Simulation summary

Compound  Space group  experiment  Theory  Result
hexagonal Ba5Zn5In  P-6m2  -  r2SCAN  ΔH_f -0.28 eV atom⁻¹
monoclinic Pb8Ti8O23  Pm  -  r2SCAN+U  first-step weight loss due to O2 release 2.9 %
orthorhombic ordered SnSe0.75S0.25  Pmn21  SnSe0.75S0.25 (alloy, Pnma): band gap 0.94 eV (300 K)  HSE06  calculated E_gap 1.04 eV
triclinic ZnCo3Fe8O16  P1  -  r2SCAN+U  B_0 190 GPa
tetragonal PbSnTe2(210)  P4/mmm  -  r2SCAN  γ_surf 0.23 J m-2
trigonal Ga3SiCN3  P3m1  -  r2SCAN  ΔH_f -0.55 eV atom⁻¹
monoclinic CsZr2I9  P2/c  -  r2SCAN+rVV10  crystal density 4.84 g/cm³; decomposition energy (negative if stable) 3 meV/atom; cohesive energy per atom 3.36 eV atom⁻¹
YCu16In7Al8Se16S16  P1  -  r2SCANh  ΔH_f -0.82 eV atom⁻¹
T2-MgAl2C2  P-3m1  -  HSE06  smallest vertical energy difference, up to 5 eV, between the electron band and the next band near the conduction band edge in HSE06 2.06 eV
tetragonal TiGe2O6  P42/mnm  -  r2SCAN  modulus of rigidity 137 GPa; modulus of elasticity 347 GPa
orthorhombic platinum monosilicide(210)  -  -  LDA  γ_surf 1.57 J m-2
cubic Sc4C3  I-43d  -  an optimally tuned hybrid  calculated E_gap 0.69 eV
tetragonal TaMoN  P4/nmm  -  r2SCAN  B_0 323 GPa
rhombohedral Fe3SnSi  R-3m  -  r2SCAN  volume 14.6 A^3/atom
PtAsP  P213  -  r2SCAN  crystal density 9.90 g/cm³; decomposition energy (negative if stable) 17 meV/atom; cohesive energy per atom 4.65 eV atom⁻¹
orthorhombic TaWMo  Fmm2  -  r2SCAN  volume 16.4 A^3/atom